Simulation summary

- ScPdGa (112̄0) surface in P6̄m2, #187, 13.1 Å thick film: HSE06 hybrid DFT (remark: doubtful: it includes the strain energy of another functional's geometry) surface energy σ 1.61 J m⁻²
- PtPd₅ in P6̄m2, #187: HSE06 hybrid DFT (remark: doubtful: it includes the strain energy of another functional's geometry) ΔE_f 0.03 eV atom⁻¹
- Mg2ZnNiO4 in Pm: PBEsol+SOC DOS within ~0.4 eV of E_F 0.284 states/eV per atom, maximum site-projected spin moment 1.506 Bohr magnetons, maximum absolute site-resolved orbital moment m_orb 0.200 Bohr magnetons
- TaMo in I4/mmm, #139, substitutional Ti on the Ta site (8-fold site), site fraction 1/16: HSE06 hybrid DFT ΔE_sub 0.30 eV
- Hf₂N₂Se (010) surface in Immm, #71, 12.3 Å thick film: DFT (PBEsol) CBM depth below vacuum 3.22 eV
- chalcopyrite CuBS₂: r2SCAN meta-GGA unit cell dimension a 4.991 Å, c-axis length 9.037 Å; vs expt.: a = 5.044, c = 8.947 Å (powder X-ray diffraction)
- lithium oxide (001) surface in Pnma, #62, 14.6 Å thick film: WC ionisation energy 3.88 eV
- wurtz-stannite Ag₂CdSiS₄, substitutional Ge on the Cd site, site fraction 1/4: RS-DDH theoretical widest band gap in the vicinity of the Fermi level 2.539 eV, theoretical occupied-unoccupied gap 2.539 eV; vs expt.: undoped Ag2CdSiS4 (Pmn21): band gap = 2.56 eV (powder, diffuse reflectance)